Within PBE, the (0 0 1) facet of ordered Hf<sub>0.5</sub>Ti<sub>0.5</sub>O<sub>2</sub> in No. 12 (7.2 Å thick) (remark: doubtful: it includes the strain energy of another functional's geometry) is found to have a surface energy of 0.75 J/m². A neutral tellurium-on-aluminum antisite defect (TeAl) in Ge<sub>2</sub>SbAlTe<sub>5</sub> in No. 156 (periodic cell with 36 atoms) was studied in HSE06 (remark: doubtful), where its net spin moment of the cell equals 1 μB. A neutral indium monovacancy (VIn) in ordered ScIn<sub>0.5</sub>Al<sub>0.5</sub>O<sub>3</sub> in No. 146 (supercell size: 40 atoms, reference: pure elements) was studied in SevenNet-l3i5 (machine-learned potential), where its formation energy equals 6.20 eV. Within PBE+D3, TeSe<sub>3</sub> in No. 229 is found to have a density of states within about 0.4 eV of the Fermi level of 0.524 states/eV per atom. A neutral W vacancy (next to 6 S) in WSTe in P-6m2 (36-atom cell) was studied in r2SCAN+rVV10, where its mean outward shift of the defect site's first shell of neighbours equals 0.195 Å and its largest shift of a host atom equals 0.232 Å. Within LDA, C substituting for N (site 4 of 4) in WMoN2 in P3m1 (1 in 16) is found to have a density of states within about 0.4 eV of the Fermi level of 0.348 states/eV per atom. Within PBE+D3(BJ), the (1 0 1) facet of rutile germanium dioxide in No. 136 (9.7 Å thick) is found to have a theoretical band gap of 1.58 eV. Experimentally, bulk GeO2 (rutile, P42/mnm) has a band gap of 4.68 eV (10 K, optical absorption). Al<sub>3</sub>In<sub>3</sub>WO<sub>12</sub> in No. 146 was studied in r2SCAN, where its mean electron effective mass equals 0.37 electron masses.